Calculated properties

At the GGA-PBE level, ordered Hf0.25Zr0.75S2 (I-42m, #121) (at 0.5 GPa) shows a conduction-band effective mass of 0.28 m₀. According to PET-MAD-S 1.6 (machine-learned potential), alpha-Ta5Si3 (I4/mcm, #140) has a mean atomic volume of 15.7 Å³ per atom. In the lab, it shows a volume of 15.76 Å³/atom (diffraction). According to PET-OMat-S (machine-learned potential), Ti2RuCu (P2_1/m, #11) (remark: without LO-TO splitting) has a highest phonon wavenumber at q = 0 (without LO–TO splitting) of 279 cm⁻¹. At the GGA-PBEsol level, ordered Zr0.25Ti0.75Si (Pm, #6) (-1.2% uniaxial strain along [100]) shows a maximum distance from Ti to its first-shell neighbors of 2.823 Å and a mean transverse normal strain of 0.280 %. At the GGA-PBE level, ZrNbN2 (P-6m2, #187) (+1.5% biaxial strain in the (0001) plane) shows a mean density of states in a window of roughly ±0.2 eV centred on EF of 0.451 states/eV per atom, an average Fermi velocity of 4.018 10⁵ m/s, a strain energy of 9.423 meV atom⁻¹ and an avg. in-plane stress (+ = tension) of 8.527 GPa. According to r²SCAN, delta-TiH2 (Fm-3m) has a mean density of states in a window of roughly ±0.2 eV centred on EF of 0.556 states/eV per atom and an average Fermi velocity of 1.950 10⁵ m/s. According to GGA-PBE, HgBe2S3 (P6_3mc, #186) has a stiffness matrix element C13 of 42.17 GPa, a stiffness matrix element C33 of 186.1 GPa and a stiffness matrix element C44 of 34.70 GPa. According to GGA-PBEsol, La2ScInO6 (P4/mmm, #123) (remark: doubtful: it includes the strain energy of another functional's geometry) has an E_f of -2.94 eV/atom. At the PBE+U level, Co4V2O9 (P-3c1, #165) shows a calculated Eg sampled on the k-grid (possibly larger than the full-zone gap, set to 0 when less than 0.1 eV) of 1.14 eV. At the GGA-PBEsol level, FePtNi2 (Pmma) (-2.4% uniaxial strain along [100]) shows a maximum distance from Fe to its first-shell neighbors of 2.766 Å and a mean transverse normal strain of 0.717 %. At the GW (G₀W₀@PBEsol) level, beta-NaS (+1.5% biaxial strain in the (11-20) plane) shows a calculated Eg (direct) of 2.763 eV. According to GGA-PBEsol, hexagonal diamond Si (P63/mmc) has a mean atomic volume of 20.0 Å³ per atom. As measured, Si (Fd-3m) has a volume of 20.02 Å³/atom (298 K, diffraction). At the DFT-LDA level, C15 ScAl2 (Fd-3m, #227) shows a VRH Poisson's ratio of 0.181, a longitudinal wave velocity of the polycrystalline aggregate of 7.979 km s⁻¹, a S-wave velocity of the polycrystalline material of 4.981 km s⁻¹ and a Debye temperature derived from elastic moduli of 635.2 K. According to GGA-PBE, Hf5NbC6 (C2/m, #12) (+2.4% biaxial strain in the (001) plane, other dimensions held) has a mean density of states in a window of roughly ±0.4 eV centred on EF of 0.195 states/eV per atom, a strain energy of 25.98 meV atom⁻¹ and an avg. in-plane stress (+ = tension) of 13.48 GPa. According to DFT-LDA, YSc2N3 (P2_1/m, #11) has an E_f of -2.20 eV/atom. According to DFT-LDA, WNbSSe3 (P3m1) (on the lattice of WTiSSe3) has a mean density of states in a window of roughly ±0.2 eV centred on EF of 0.488 states/eV per atom.